Calculated properties

tetragonal Ag2CdSnS4 (space group I-42m) | r2SCAN | density 4.857 g cm⁻³ | mean nearest-neighbour distance 2.471 Å | a-axis lattice constant 5.738 Å | lattice constant c 11.95 Å | ⟨d⟩ from the Cd site to its 4 NNs 2.561 Å; vs expt.: Ag2CdSnS4 (orthorhombic, Cmc21): density 4.9521 g/cm³ (X-ray density)
Ba2Al7Si (space group P-4m2) | PET-OMat-S (machine-learned potential) | minimum optical phonon frequency ω_min at the Γ point (imaginary modes negative) 52.19 cm⁻¹
rhombohedral Zr2GaN (space group R3m) | MACE-MPA-0 (machine-learned potential) | Hill shear modulus 73.34 GPa | Young's modulus (Voigt–Reuss–Hill average) 188.3 GPa | elastic stiffness coefficient c11 241.4 GPa | elastic stiffness coefficient c12 99.77 GPa | elastic stiffness coefficient c13 101.7 GPa | elastic stiffness coefficient c33 218.2 GPa
orthorhombic CaGe (space group Cmcm), -3% biaxial strain in the (001) plane | HSE06 (remark: without LO-TO splitting) | ω_max(Γ) 245 cm⁻¹
Cs2TiSe3 (space group Cmcm), +2% biaxial strain in the (010) plane | HSE06 | a-axis lattice constant 13.39 Å | lattice constant b 9.326 Å | lattice constant c 7.007 Å | density 4.180 g cm⁻³ | mean nearest-neighbour distance 2.838 Å | minimum distance from Se to its nearest neighbors 2.337 Å
cubic Fe3GaN (space group Pm-3m) | r2SCAN (remark: doubtful: a missing or small moment may come from starting with too little spin, or none) | heat of formation 0.14 eV/atom
Be4Se3S (space group Amm2) | LDA (remark: doubtful: it includes the strain energy of another functional's geometry) | E_mix (ref. BeS and BeSe, both P42/mnm) 9.305 meV/atom
monoclinic BeCdSe2 (space group Cm) | PBEsol | electron effective mass 0.15 m₀
Cu2ZnHfSe4 (space group I-42m) | MACE-MPA-0 (machine-learned potential) | heat of formation -0.61 eV/atom
Ta3Nb4 (space group I4/mmm), +0.75% biaxial strain in the (110) plane | r2SCAN | out-of-plane strain normal to (110) -1.055 %
orthorhombic V2ZrN (space group Cmmm) | PBEsol | cell volume per atom 13.0 Å3/atom
tetragonal InGa2P3 (space group I-4m2), -3% biaxial strain in the (001) plane | PBEsol | calculated bandgap 1.17 eV
monoclinic Bi3SbTe6 (space group Pm) | rVV10 | frequency of the highest optical mode at Γ in the computed cell 140.9 cm⁻¹ | E_mix (ref. Sb2Te3 and Bi2Te3, both R-3m) 0.996 meV/atom
orthorhombic Hg3ZnS2Se2 (space group Cmm2) | PBEsol | Hill shear modulus 17.56 GPa | Young's modulus (Voigt–Reuss–Hill average) 47.91 GPa | Hill-averaged Poisson ratio 0.364 | polycrystalline longitudinal sound velocity 3.358 km s⁻¹ | transverse wave speed cT in a polycrystalline solid 1.552 km s⁻¹ | Debye temperature ΘD from the average sound velocity 177.2 K
monoclinic Al5P2SbAs2 (space group C2) | r2SCAN | mean electronic dielectric constant ε∞ 8.411 | static refractive index n(0) averaged over directions 2.900
hexagonal BaAu2 (space group P6/mmm) | HSE06 | heat of formation -0.72 eV/atom
K2InCl5 (space group C2) | r²SCAN+D4 | minimum optical phonon frequency ω_min at the Γ point (imaginary modes negative) 54.47 cm⁻¹ | mean electronic dielectric constant ε∞ 2.328 | static refractive index n(0) averaged over directions 1.526
orthorhombic CuAu (space group Pmma) | r2SCAN | minimum optical phonon frequency ω_min at the Γ point (imaginary modes negative) 49.27 cm⁻¹
orthorhombic Ba2CdF6 (space group Immm) | HSE06+BSE | electron–hole binding energy of the lowest direct excitonic state 1.439 eV | first bright exciton energy EX 5.713 eV | n at 589 nm including e–h interaction 1.612
orthorhombic Ba5Sb3P (space group Cmc21) | HSE06 (remark: doubtful: it includes the strain energy of another functional's geometry) | E_mix (ref. Ba5P4 and Ba5Sb4, both Cmce) 37.23 meV/atom
tetragonal LiAuMoO4 (space group I-4) | r2SCAN (remark: doubtful: two programs disagree under PBEsol) | hole effective mass (harmonic mean over directions) 2.824 m₀
MgCuTe2 (space group Amm2) | PBEsol (remark: without LO-TO splitting) | ω_max(Γ) 258 cm⁻¹
fluorite-type SrCl2 (space group Fm-3m) | r2SCAN | calculated bandgap 5.94 eV; vs expt.: band gap 7.5 eV
B1 zirconium(IV) carbide, -1% uniaxial strain along [111] | PBEsol | cell volume per atom 12.7 Å3/atom; vs expt.: unstrained ZrC (Fm-3m): volume 12.98 Å³/atom (298 K, diffraction)
rhombohedral CdIn2SiO6 (space group R-3) | r2SCAN | electron effective mass 0.23 m₀
monoclinic MgCd2ZnTe4 (space group Cm) | HSE06 | cell volume per atom 33.3 Å3/atom
Ti2PtAl3 (space group R-3m) | TPSS (remark: doubtful: it includes the strain energy of another functional's geometry) | heat of formation -0.65 eV/atom
tetragonal ZnZr (space group P4/nmm) | vdW-DF-cx (remark: doubtful: it includes the strain energy of another functional's geometry) | heat of formation -0.18 eV/atom
tetragonal AuAg3 (space group I4/mmm) | EAM (force field) | cell volume per atom 16.8 Å3/atom
Ge7C (space group Amm2) | GFN1-xTB (tight binding) | N(E) within ~0.2 eV of EF 0.147 states/eV per atom
triclinic In5GaAsP3Sb2 (space group P1) | r2SCAN | average nearest-neighbor distance around As (CN = 4) 2.617 Å
ThOsH6 (space group R-3m) | r2SCAN | ε(0) 47.3